DFT results

In the lab, YC2 (I4/mmm) shows a formation enthalpy of -27 kcal/mol (298 K).
Task: estimate the DFT (LDA) result for CaC2-type YC2.
Answer: formation energy per atom -0.22 eV per atom

Q: What does DFT-PBEsol give for Co3NiTe4O4 (space group #107)?
A: The mass density is 6.470 g cm⁻³, the average nearest-neighbor distance is 2.060 Å, the a is 5.190 Å, the c is 15.44 Å, the average distance between Ni and its 4 nearest neighbours is 1.956 Å and the average distance between Co and its 4 nearest neighbours is 1.879 Å.

Q: What does DFT-PBEsol give for Li2HgGeS2Te2 (space group #42)?
A: The formation energy per atom is -0.55 eV per atom.

Task: estimate the vdW-DF3-opt2 result for Ta2Pt3 (space group #139).
Answer: volume 16.0 Å³/atom

Q: What does SevenNet-0 (machine-learned potential) give for TaRu3 (space group #221)?
A: The volume is 14.9 Å³/atom.

Q: What does DFT-PBEsol give for ScHfCu4 (space group #123)?
A: The polycrystalline Poisson's ratio ν (Hill average) is 0.337.

Task: estimate the PET-MAD-S 1.6 (machine-learned potential) result for V2PdAgS4 (space group #164).
Answer: GH 41.76 GPa, Young's modulus (Voigt–Reuss–Hill average) 110.1 GPa, C11 163.2 GPa, C12 47.48 GPa, C13 50.25 GPa and C33 326.9 GPa

Task: estimate the r2SCAN+SOC result for MgTiZn (space group #129).
Answer: volume 17.5 Å³/atom

Q: What does DFT-HSE06 give for ordered HfPtGe0.5Sn0.5 (space group #160)?
A: The theoretical band gap is 1.32 eV.

Q: What does mBEEF give for alpha-NO2?
A: The theoretical band gap is 3.18 eV.

Q: What does DFT-HSE06 give for Rb3LuBr5Cl (space group #1)?
A: The formation energy per atom is -2.08 eV per atom.

Task: estimate the DFT-HSE06 result for InScMo2O8 (space group #164).
Answer: theoretical direct band gap 3.780 eV

Q: What does DFT-r2SCAN give for Ag2HgSnS2Se2 (space group #42)?
A: The volume is 26.4 Å³/atom.

Q: What does DFT-PBEsol give for W3VCN (space group #44)?
A: The bulk modulus is 325 GPa.

Task: estimate the DFT-PBEsol result for ordered LiCd0.5Zn0.5P (space group #160).
Answer: lowest zone-center optical phonon frequency (negative if imaginary) 76.96 cm-1, lattice thermal conductivity (κxx + κyy + κzz)/3 at 300 K 4.854 W/(m K), κL (⊥ c, 300 K) 4.949 W/(m K), c-axis κ_lat at 300 K 4.662 W/(m K) and κl,avg (300 K, no isotope scattering) 4.973 W/(m K)

Task: estimate the MVS result for ZnMnF6 (space group #148).
Answer: maximum site-projected spin moment 2.964 μ_B

Q: What does DFT-HSE06 give for YAgP (space group P-6m2)?
A: The elastic-constant Debye temperature TD is 296.6 K.

Experiment gives HgMoO4 (C2/c) a volume of 13.58 Å³/atom (diffraction).
Task: estimate the DFT (LDA) result for HgMoO4 (space group #15) (remark: doubtful: it relaxed to a cell whose proportions differ from the given one's by over 8%).
Answer: volume 12.9 Å³/atom

Q: What does DFT-r2SCAN give for AgCa2Br5 (space group #15)?
A: The lowest zone-center optical phonon frequency (negative if imaginary) is -32.18 cm-1, the average electronic part of the relative permittivity is 3.789 and the polarization-averaged long-wavelength refractive index is 1.946.

In experiments on PtF4 (Fdd2), a = 9.284, b = 9.59, c = 5.712 Å (293 K, diffraction, on the paper's own axes).
Q: What does DFT-PBEsol give for PtF4 (space group #43) (remark: doubtful)?
A: The c is 5.893 Å.

Task: estimate the DFT-r2SCAN result for BeZn5S4Se2 (space group P3m1).
Answer: volume 19.7 Å³/atom

Experiment gives Rb2SnCl6 (Fm-3m) an optical gap of 4.42 eV (powder, diffuse reflectance).
Q: What does DD-RSH-CAM give for Rb2SnCl6 (space group #164)?
A: The theoretical band gap is 6.31 eV.

Q: What does DFT (LDA) give for Sc2SbAsO6 (space group #160) ((10-10) in-plane biaxial strain of +1.6%)?
A: The theoretical band gap is 3.75 eV.

Task: estimate the vdW-DF3-opt2 result for Cu2ZnSiSe2Te2 (space group #42).
Answer: formation energy per atom -0.22 eV per atom